r2SCAN+rVV10 predicts that Tl3PbBr5 (P212121) has a me* of 0.89 m_0.
r²SCAN predicts that Sr₂ScSnO₆ (Fm3̄m) has a nearest-neighbour Sn–O distance of 2.03 Å, a nearest-neighbour Sc–O distance of 2.06 Å and a nearest-neighbour Sr–O distance of 2.89 Å.
r²SCAN gives Ti₄NbN₅ (C2/m) an interband ε2 at 0.5 eV of 107, an interband ε2 at 0.75 eV of 35, an interband ε2 at 1 eV of 15, an interband ε2 at 1.25 eV of 9.0, an interband ε2 at 1.5 eV of 6.1 and an interband ε2 at 2 eV of 2.8.
r2SCAN+rVV10 gives C₁₂H₉ClN₂O₂Ru (P1̄) an average Bader volume per N atom of 11.6 Å³, an average Bader volume per H atom of 6.5 Å³, an average Bader volume per Ru atom of 14.0 Å³, an average Bader volume per C atom of 10.1 Å³, an average Bader volume per O atom of 20.2 Å³ and an average Bader volume per Cl atom of 34.2 Å³.
As measured, Bi4Cu4S9 (Pnma) has a volume of 21.58 Å³/atom (diffraction). r²SCAN gives Bi₄Cu₄S₉ (Pnma) a mean atomic volume of 21.4 Å^3/atom.
r²SCAN gives YTa₃O₉ (P1) a G-modulus of 77.1 GPa, a Young's modulus (Y) of 200 GPa, a Poisson's ratio ν of 0.30, a theoretical density of 7.30 g/cm³, a K of 163 GPa and an elastic anisotropy (universal index) of 0.92.
r2SCAN+rVV10 gives Tb₇MnI₁₂ (R3̄) (remark: 4f levels left out) an energy above the convex hull of 3 meV atom⁻¹, a theoretical density of 6.10 g/cm³ and a total magnetic moment without the 4f contribution of 0.00 μB per formula unit.
r²SCAN gives LaMgReO₆ (P312) a Vzz at the O nucleus of -2.45 ×10²¹ V/m², an EFG asymmetry parameter η at the O site of 0.91, an O NQCC (absolute value) of 1.52 MHz and a highest O NQR frequency of 0.407 MHz.
r2SCAN+rVV10 gives K₄ScPa₃Te₈ (R3̄m) an absolute value of the spin moment μS at the Sc site (SOC included) of 0.18 μB and an absolute value of the spin moment μS at the Pa site (SOC included) of 1.34 μB.
r2SCAN+U+rVV10 predicts that Na₂Ag₂NiCl₆ (C2/m) has an energy above the convex hull of 40 meV atom⁻¹ and a theoretical density of 3.78 g/cm³.
r2SCAN+rVV10 predicts that C₈H₁₆CuN₈Ni (P1̄) has a K/G of 2.06, a longitudinal wave velocity of 3.65 km s⁻¹, a transverse sound velocity of 1.98 km s⁻¹, an average acoustic velocity of 2.21 km s⁻¹, a Debye characteristic temperature of 313 K and a minimum lattice thermal conductivity of 0.96 W m⁻¹ K⁻¹.
r2SCAN+U gives manganese(II) sulfate (MnSO₄) (F4̄3m) an electron DOS mass mde of 0.67 m_0, an effective density of states in the conduction band at room temperature of 1.4e+19 per cm³, an energy separation to the next conduction band of the same spin of 0.67 eV, a hole mass of 11 m_0, a valence-band density-of-states effective mass of 17 m_0 and a 300 K effective density of valence-band states NV of 1.8e+21 per cm³.
r2SCAN+U predicts that Dy5V2O12 (P-1) (remark: 4f levels left out) has an energy above the convex hull of 8 meV atom⁻¹, a theoretical density of 7.63 g/cm³ and a total magnetic moment without the 4f contribution of 0.00 μB per formula unit.
r²SCAN gives CuMgPtO₄ (Imma) a ΔHf of -1.30 eV per atom.
r²SCAN predicts that Hf2Cu3 (I4/mmm) has an average Hf Bader charge of 1.35 e and an average Cu Bader charge of -0.90 e.
HSE predicts that ordered Ba₀.₂₅Sr₀.₇₅ZrO₃ (Pm) has a calculated energy gap including spin-orbit interaction of 5.13 eV.